Calculated properties

In experiments on unstrained GeSe (gamma, hexagonal layered, P63mc), the highest zone-centre phonon is 269 cm⁻¹ (Raman spectroscopy). rVV10 predicts that alpha-GeSe in Pnma (-1% biaxial strain in the (001) plane) (remark: without LO-TO splitting) has a top optical phonon of 213 cm⁻¹.

rVV10 gives V3S2Se4 in P-3m1 (on the lattice of Sn3S2Se4) (remark: without LO-TO splitting) a top optical phonon of 215 cm⁻¹.

HSE06+D3(BJ) predicts that monoclinic H4S3SeSr2 in #8 (-1% strain applied along the [001] axis) (remark: without LO-TO splitting) has a top optical phonon of 2715 cm⁻¹.

SevenNet-0 (machine-learned potential) predicts that tetragonal AgO4VZn in #82 ((100) plane strained biaxially by +0.8%) (remark: without LO-TO splitting) has a top optical phonon of 799 cm⁻¹.

hybrid DFT (HSE06) predicts that TaNiGa in F-43m (-2% biaxial strain in the (001) plane) (remark: without LO-TO splitting) has a top optical phonon of 288 cm⁻¹.

DFT-PBEsol gives cubic GaHfLiPt in #216 (remark: without LO-TO splitting) a top optical phonon of 396 cm⁻¹.

DFT-PBEsol gives rhombohedral Pd2Zn3 in #166 (remark: without LO-TO splitting) a top optical phonon of 214 cm⁻¹.

PET-MAD-S 1.6 (machine-learned potential) gives Sn5Ge4Si3 in P3m1 (remark: without LO-TO splitting) a top optical phonon of 372 cm⁻¹.

MACE-MPA-0 (machine-learned potential) predicts that tetragonal CuY3Zn2 in #123 (remark: without LO-TO splitting) has a top optical phonon of 135 cm⁻¹.

hybrid DFT (HSE06) gives tetragonal Na2PSe4Tl in #121 (6 GPa) (remark: without LO-TO splitting) a top optical phonon of 455 cm⁻¹.

DFT-PBEsol predicts that rhombohedral Al5In3P6Sb2 in #160 (remark: without LO-TO splitting) has a top optical phonon of 432 cm⁻¹.

MACE-MPA-0 (machine-learned potential) predicts that ScTiPt4Al2 in P4/mmm (remark: doubtful: it relaxed to a cell whose proportions differ from the given one's by over 8%; without LO-TO splitting) has a top optical phonon of 299 cm⁻¹.